First-principles data

MoSiC2 in P3m1, No. 156, P3m1 order with 25% unlike pairs by PET-MAD-S 1.6 (machine-learned potential) -> average volume per atom 11 Å^3/atom
Sc2O2Te in I4/mmm, No. 139 by RPBE (remark: without LO-TO splitting) -> highest Γ-point phonon frequency 522 cm^-1
cubic perovskite CaTiO3 by r²SCAN -> average volume per atom 11 Å^3/atom; vs observed: CaTiO3 (Pnma): volume = 11.17 Å³/atom (diffraction)
CuRuMoNi in F-43m, No. 216 by GGA-PBEsol -> Fermi velocity averaged over the Fermi surface 2.212 10⁵ m/s
Mn4Co4CN in P4/mmm, at 1.5 GPa by HSE03 -> magnetic moment per atom 2.1 μB per atom
RbCaBr2I in Pmma, No. 51, -2.4% uniaxial strain along [001] by GGA-PBE -> E_strain 1.504 meV/atom, uniaxial stress (+ tensile, − compressive) -0.468 GPa
ordered W0.5Mo0.5O2 in P-6m2, No. 187, +1% uniaxial strain along [1-100] by PBE+D3(BJ) -> wavenumber of the lowest-lying optical phonon at the Brillouin zone centre (negative if imaginary) 23.95 cm^-1
CaAg in Cmcm, No. 63 by revTPSS (remark: doubtful) -> Fermi velocity averaged over the Fermi surface 5.416 10⁵ m/s
CsP2BiSe6 in P21 by PBE+D4 -> average volume per atom 29 Å^3/atom
ordered Hf0.5Ti0.5O2 in Pnc2, No. 30, +2.4% biaxial strain in the (001) plane by PBE0 -> calculated Eg (direct) 5.229 eV
ordered In0.5Al0.5P0.5Sb0.5 in Pmm2, No. 25 by r²SCAN -> average volume per atom 27 Å^3/atom
Al2PBr in P-6m2, No. 187 by HSE -> calculated band gap 0.0 eV
WHfO4 in Cmmm, No. 65 by GGA-PBEsol (remark: doubtful: it includes the strain energy of another functional's geometry) -> ΔEf -2.5 eV per atom
ordered PbZr0.5Ti0.5O3 in P4/mmm, No. 123 by GGA-PBEsol -> average volume per atom 13 Å^3/atom
ordered Cd0.5Zn0.5S0.75Se0.25 in R3m, No. 160, +1.5% uniaxial strain along [0001] by r²SCAN -> cell parameter a 3.986 angstrom, lattice constant c 81.28 angstrom, ρ 4.727 g/cc, average distance from each atom to its closest neighbor 2.438 angstrom, minimum first-shell distance around Cd 2.518 angstrom, first-shell Cd bond distance (max.) 2.634 angstrom
Ta3SnSe8, nanosheet, on the lattice of Ti3SnSe8 by DFT-LDA -> density of states N(E) averaged over approximately EF ± 0.2 eV 0.481 states/eV per atom